Simulation summary

| Crystal | Space group | Case | Theory | Remark | Result | observed |
|---|---|---|---|---|---|---|
| orthorhombic GaTaO$_4$ | Pca2$_1$ | - | HSEsol | - | theoretical energy gap 4.44 eV | GaTaO4 (P2/c): band gap 4.61 eV (powder, diffuse reflectance) |
| RbK5Na4Lu14O26 | Pm | - | r2SCANh | - | enthalpy of formation -3.17 eV/atom | - |
| tetragonal Ti$_3$Fe$_{17}$ | I4/mcm | - | DFT (r2SCAN) | - | volume 13.2 Å³/atom | - |
| orthorhombic Mn$_2$O$_3$ | Pbcn | - | r2SCAN+U+rVV10 | - | magnetic moment per atom 0.00 Bohr magnetons per atom | - |
| trigonal YF$_3$ | P31c | - | r2SCAN0 | - | enthalpy of formation -4.58 eV/atom | YF3 (orthorhombic, Pnma): formation enthalpy -1718 kJ/mol |
| tetragonal TlGaF$_4$ | I4/mcm | - | DFT (r2SCAN) | - | volume 14.7 Å³/atom | - |
| tetragonal Ca$_3$Sc$_2$C$_7$ | I4/mmm | - | DFT (r2SCAN) | - | crystallographic density D$_x$ 2.86 g/cm^3; E$_{coh}$ 5.84 eV/atom | - |
| rhombohedral Pb$_3$S$_2$I$_2$ | R$\bar{3}$m | - | hybrid DFT (HSE06) | - | theoretical energy gap 1.57 eV | - |
| Mg2Pt | I4/mcm | - | DFT-PBE | - | enthalpy of formation -0.70 eV/atom | formation enthalpy -195.6 kJ/mol, or -0.6758 eV/atom (powder, 298 K, solution calorimetry in tin) |
| monoclinic KCrCl$_3$ | P2/m | - | r2SCAN+rVV10 | - | crystallographic density D$_x$ 2.18 g/cm^3; signed distance to the hull of all other phases (positive above) 104 meV per atom; E$_{coh}$ 3.44 eV/atom | - |
| orthorhombic CuSiO$_3$ | Pmma | - | r2SCAN+rVV10 | - | crystallographic density D$_x$ 4.14 g/cm^3; signed distance to the hull of all other phases (positive above) 51 meV per atom; E$_{coh}$ 5.60 eV/atom | - |
| orthorhombic NaCdSb | Pnma | - | HSEsol | - | magnetic moment per atom 0.00 Bohr magnetons per atom | - |
| hexagonal Rb$_2$Nb$_3$Tc$_3$Te$_6$ | P$\bar{6}$ | - | DFT (r2SCAN) | - | volume 29.0 Å³/atom | - |
| monoclinic Li$_5$MnO$_6$ | C2/m | - | r2SCAN+U | - | volume 8.3 Å³/atom | - |
| orthorhombic LuYNi$_2$ | Pmc2$_1$ | - | DFT (r2SCAN) | - | volume 19.2 Å³/atom | - |
| monoclinic Fe$_2$O$_3$ | Cm | - | r2SCAN+U | - | crystallographic density D$_x$ 4.78 g/cm^3; signed distance to the hull of all other phases (positive above) 73 meV per atom | Fe2O3 (hematite, R-3c): density 5.26 g/cm³ (specific gravity) |
| SrMn3O6 | P-31m | - | DFT (r2SCAN) | - | crystallographic density D$_x$ 4.55 g/cm^3; signed distance to the hull of all other phases (positive above) 111 meV per atom; E$_{coh}$ 5.11 eV/atom | - |
| Cs2NaLaH6 | Fm-3m | - | DFT-PBE | - | volume 21.9 Å³/atom | - |
| rhombohedral CaEu$_2$WO$_6$ | R$\bar{3}$ | - | r2SCAN+rVV10 | - | enthalpy of formation -3.09 eV/atom | - |
| trigonal TlRuO$_3$ | P$\bar{3}$1m | - | DFT (r2SCAN) | - | theoretical energy gap 1.16 eV | - |
| Ag3AuTe2 | Pc | - | r2SCAN+rVV10 | - | shear elastic modulus 12 GPa; Young's modulus E 31 GPa | - |
| α-CsPbI3 | Pm-3m | - | an optimally tuned hybrid (PBE-based, with a spin-orbit correction) | - | theoretical E$_g$^dir − E$_g$ (optimally tuned hybrid) 0.00 eV | - |
| monoclinic MnFeF$_5$ | C2 | transition: Curie | r2SCAN+U fit to orders | - | Weiss constant from a fit to ordered spin states -458 K; spin-wave bandwidth (total-energy mapping method) 49 meV | - |
| rhombohedral PrNdN$_2$ | R$\bar{3}$m | - | hybrid DFT (HSE06) | 4f levels left out | theoretical energy gap 0.54 eV | - |